DFT results

r2SCAN predicts that Cd2Ge2P3Sb in C2 has a lattice constant a of 12.54 Å, a lattice constant b of 5.875 Å, a lattice constant c of 5.973 Å, a density of 4.957 g/cm³, a mean distance to the nearest neighbour of 2.432 Å and a β of the conventional cell of 117.1 °.

HSE06 gives cubic MnIn₁₂ in Im3̄ (remark: doubtful) an energy of formation of 0.01 eV/atom.

LDA predicts that tetragonal NaAlS₂ in I4̄2d has a lowest optical phonon at the zone centre (negative if imaginary) of 95.11 cm⁻¹.

HSE06 gives orthorhombic TiTa₃Si₂ in Fmm2 ((001) plane strained biaxially by +0.5%) a volume of 15.9 Å³/atom.

GW (G0W0 from r²SCAN) gives tetragonal BaSiN₂ in I4̄2d ((110)-plane biaxial strain: +2.4%, cell clamped out of plane) a theoretical smallest direct gap of 3.599 eV. Experimentally, unstrained BaSiN2 (Cmce) has an optical gap of 4.1 eV (roughly, at an unstated temperature).

HSE06 gives cubic KTO ((110) plane strained biaxially by -1.5%) a theoretical band gap of 3.49 eV. Experimentally, unstrained KTaO3 (perovskite, Pm-3m) has a band gap of 3.5 eV (approximate).

r²SCAN+SOC gives rhombohedral InAl₃BAs₅ in R3m (remark: doubtful: it includes the strain energy of another functional's geometry) an energy of formation of -0.30 eV/atom.

N12 predicts that monoclinic LaScNi₂Ga₂ in C2/m has a density of states within about 0.4 eV of the Fermi level of 0.798 states/eV per atom.

HSE06 gives tetragonal Sn₃Ge₂C in I4̄m2 (-1% [001] uniaxial strain) a volume of 23.8 Å³/atom.

HSE06 predicts that orthorhombic TaPt₂Cu in Pmmm has an energy of formation of -0.62 eV/atom.

r2SCAN gives orthorhombic Li₅NCl₂ in Immm a theoretical band gap of 2.88 eV.

rVV10 predicts that monoclinic Zr₂S₃Te in Pm has an energy of formation of -1.48 eV/atom.